DFT results

Formula & Symmetry & System & Method & Remark & Volume [Å³/atom] & expt. \\
\hline
GaZnScO4 & R3m & - & PBEsol+U & - & 11 & - \\
potassium monofluorophosphate & Pnma & [100] axis strained uniaxially by +2.4% & PET-OMat-S (machine-learned potential) & - & 17 & unstrained K2PO3F (Pnma): volume 16.29 Å³/atom (diffraction) \\
AlRu3W3Si2 & P-62m & under an applied pressure of 8 GPa & PET-OMat-S (machine-learned potential) & - & 14 & - \\
EuPtCu12 & Fm-3c & - & PBE+U & - & 15 & - \\
Y4Sb2Te3 & P-43m & - & PET-OMat-S+D3(BJ) (machine-learned potential) & - & 39 & - \\
ZnHgCd2Se4 & Cm & - & PET-OMat-S (machine-learned potential) & - & 27 & - \\
InMn3O6 & R3 & - & PBEsol & not the ground state & 11 & - \\
Pd2Co3 & C2/m & - & EAM (force field) & - & 13 & - \\